DFT results

According to MACE-MPA-0+D3(BJ) (machine-learned potential), beta-InSe (No. 194) has a cell volume per atom of 30.4 Å3/atom.
At the DFT (PBEsol) level, fcc Pd shows an elastic stiffness coefficient c44 of 77.24 GPa. In the lab, it shows a C44 of 71.37 GPa (single crystal, 293 K, ultrasonic).
According to DFT (PBE), Fe₂GaN₃ (No. 44) (+2.4% equibiaxial strain in (100)) has a cell volume per atom of 10.6 Å3/atom.
According to r2SCAN meta-GGA, SnSi₂Ge₃ (No. 9) (-0.75% equibiaxial strain in (001)) has a harmonic mean of the directional hole effective masses of 0.125 m_e, an elastic strain energy of 1.637 meV atom⁻¹ and an average in-plane normal stress (+ tensile, − compressive) of -1.383 GPa.
At the DFT (PBEsol) level, Mg₂Be₂TeSe₃ (No. 160) shows a cell volume per atom of 22.7 Å3/atom.
At the PET-OMAD-S (machine-learned potential) level, MgZnHf₂O₆ (No. 146) (at a pressure of 6 GPa) shows a cell volume per atom of 11.0 Å3/atom.
At the rVV10 level, beta-GaSe (No. 194) (remark: doubtful: it includes the strain energy of another functional's geometry) shows a formation enthalpy of -0.54 eV/atom. Measurements on GaSe (phase not stated) find a formation enthalpy of -145 kJ/mol, or -0.7514 eV/atom (single crystal, 298.15 K, combustion and synthesis calorimetry).
According to r2SCAN meta-GGA, TiCo₂Cu (No. 156) (remark: doubtful: it includes the strain energy of another functional's geometry) has a formation enthalpy of 0.14 eV/atom.
According to rev-vdW-DF2, MnGe3SSe3 (Pm) has a net magnetization of 0.62 μB/atom.
According to r2SCAN meta-GGA, elpasolite Cs2LiLaCl6 (Fm-3m) (+1.5% shear strain between [001] and [110]) (remark: doubtful) has a harmonic mean of the directional hole effective masses of 1.875 m_e.
At the r2SCAN meta-GGA level, Ge2STe (Cm) (at 2 GPa) shows a unit-cell edge length a of 7.357 angstrom, a b of 3.976 angstrom, a cell parameter along the c axis of 13.09 angstrom, a ρ of 5.432 g/cc, an average nearest-neighbor distance ⟨dNN⟩ of 2.579 angstrom and a min. S–1NN distance of 2.435 angstrom.
According to DFT (PBEsol), HfSiO₄ (No. 65) (at a pressure of 3 GPa) (remark: doubtful) has a unit-cell edge length a of 6.341 angstrom, a b of 6.500 angstrom and an average of the 6 shortest interatomic distances from the Hf site of 2.053 angstrom.
According to rev-vdW-DF2, AlPN₂ (No. 156) has a calculated electronic band gap of 0.00 eV.
According to DFT (PBE), Pt₅NiSn₅ (No. 11) has a net magnetization of 0.00 μB/atom.
According to PBE+D3(BJ), TiS₂ (No. 164) (+2% equibiaxial strain in (0001)) (remark: doubtful) has a DOS within ~0.2 eV of EF of 0.150 states/eV per atom.
At the LAK level, Y₂GeSnO₇ (No. 8) (-0.75% equibiaxial strain in (010)) shows a calculated minimum vertical band gap of 4.112 eV.
At the r2SCAN meta-GGA level, Cd₃MgZn₂O₆ (No. 157) (uniaxial [112̄0] strain of +0.5%) shows a frequency of the lowest Γ-point optical mode (negative values denote imaginary frequencies) of 71.81 cm⁻¹.
At the PBEsol+U+D3(BJ) level, Bi₂RuVO₆ (No. 123) (at a pressure of 8 GPa) (remark: doubtful) shows a net magnetization of 0.07 μB/atom.
At the r2SCAN meta-GGA level, a two-dimensional crystal of PbI₂ shows an electron effective mass of 0.29 m_e.
At the DFT (PBEsol) level, Li₇SbO₆ (No. 146) (shear strain of +1.2% between the [11̄00] and [112̄0] directions) shows an average nearest-neighbor distance ⟨dNN⟩ of 1.920 angstrom, a min. O–1NN distance of 1.848 angstrom and a maximum distance from O to its first-shell neighbors of 2.081 angstrom.
At the SCAN level, InGa₃As₂Sb₂ (No. 38) shows a calculated electronic band gap of 0.00 eV.
At the DFT (PBEsol) level, VMoGe₄ (No. 11) shows a DOS within ~0.4 eV of EF of 0.431 states/eV per atom.
At the DFT (PBEsol) level, MnSe2 (Pa-3) (remark: not the ground state) shows a unit-cell edge length a of 5.795 angstrom, a ρ of 7.267 g/cc, an average nearest-neighbor distance ⟨dNN⟩ of 2.398 angstrom, a min. Se–1NN distance of 2.398 angstrom and a maximum distance from Se to its first-shell neighbors of 2.566 angstrom.
At the DFT (PBE) level, tetragonal PbTiO3 (P4mm) (-1% biaxial strain in the (001) plane) shows a calculated minimum vertical band gap of 2.626 eV.
At the DFT-LDA level, alpha-Co (No. 194) shows a net magnetization of 1.52 μB/atom. When Co (P63/mmc) is measured, the saturation moment per atom is 1.8 μB (saturation magnetization).
At the MACE-MPA-0 (machine-learned potential) level, A15 V₃Ga (No. 223) shows a cell volume per atom of 13.7 Å3/atom.
According to DFT (PBEsol), γ-HFeO₂ (No. 63) (at a pressure of 2.5 GPa) (remark: not the ground state) has a DOS within ~0.2 eV of EF of 0.641 states/eV per atom, a DOS spin polarization near EF of -95.12 % and a highest spin moment of any atom of 0.939 μ_B. In experiments on HFeO2 (Pnma) at ambient pressure, the ordered moment is 3.64 μB (for Fe, 64.8 K, neutron powder diffraction).
At the DFT (PBE) level, a two-dimensional crystal of MoS₂ (uniaxial strain εyy = -0.8%, y in-plane and ⊥ shortest lattice vector) shows an elastic strain energy of 0.818 meV atom⁻¹ and a uniaxial stress (tension positive) of -1.001 N/m.
According to DFT (PBE), Ni₄GeSi₃ (No. 146) (+1% equibiaxial strain in (0001)) has a cell volume per atom of 12.1 Å3/atom.
According to DFT (PBE), CsCl-type MgLi has a cell volume per atom of 20.6 Å3/atom.
At the r2SCAN+rVV10 level, a two-dimensional crystal of WMoO₄ shows an E_vac − E_CBM of 5.63 eV.
According to GFN1-xTB (tight binding), AlB₃N₄ (No. 6) (shear strain of +1.8% between the [100] and [010] directions) (remark: doubtful) has a harmonic mean of the directional hole effective masses of 1.308 m_e.